When a sheet of CdI2-type MgI2 in P-3m1 (4 layers) is calculated with HSE06@PBE, the electron affinity (EA) is 2.40 eV. We ran PBE on a (100)-cut slab of Ag2NiSn (approximately 9 Å thick, indexed in the ordered unit cell, with Au on the outermost Ni sites) and found that its calculated energy band gap is 0.00 eV. When Mo_{V} in orthorhombic CrVO4 in Cmcm (25% Mo doping) is calculated with PBEsol+U, the total magnetic moment per cell is 13 μ_B and the largest local magnetic moment (spin contribution) is 3.034 μ_B. When F substituting for O in Li3OCl in Pm-3m (1 in 8) is calculated with PBEsol (remark: doubtful), the total magnetic moment per cell is 0.258 μ_B and the largest local magnetic moment (spin contribution) is 0.002 μ_B. When a neutral N vacancy (next to 6 Zr) in ZrNbN2 in P-3m1 (32-atom cell) is calculated with PBE, the mean radial displacement of the defect's first coordination shell (positive outward) is 0.030 Å and the largest displacement magnitude among host-lattice atoms is 0.030 Å. We ran PBE0@PBE on a neutral S-on-Se antisite (site 2 of 2) in Sn4S5Se3 in Cm (24-atom cell) and found that its calculated widest gap in the density of states around E_F is 2.034 eV and its calculated energy gap between occupied and unoccupied states is 2.034 eV. In experiments on undoped SnS1.25Se0.75 (alloy, P-3m1), the optical gap is 1.71 eV (300 K, piezoreflectance). We ran LDA on an isolated sheet of ordered W0.5Mo0.5O2 in Cm (2 ML) and found that its electron affinity (EA) is 5.76 eV. When CdCl2 in R-3m is calculated with PBE+D3(BJ), the atomic volume is 25.0 Å^3/atom. Measurements on it find a volume of 24.94 Å³/atom (diffraction). We ran MACE-MPA-0 (machine-learned potential) on ordered Ga0.5Al0.5Sb (010) in Cm (8.2 Å slab) and found that its surface energy is 0.31 J m-2. When Ca6AuMg (100) in C2/m (11.8 Å slab) is calculated with PBE, the average DOS within approximately ±0.2 eV of the Fermi level is 1.031 states/eV per atom. We ran r²SCAN+D3(BJ) on V_{Se}^{0} (site 3 of 4) in NbMo3Se8 in Pmm2 (24 atoms/cell) and found that its mean radial displacement of the defect's first coordination shell (positive outward) is -0.030 Å and its largest displacement magnitude among host-lattice atoms is 0.043 Å. We ran PBEsol on the (110) surface of CuSn4 in Ccce (5.5 Å film) and found that its calculated energy band gap is 0.00 eV.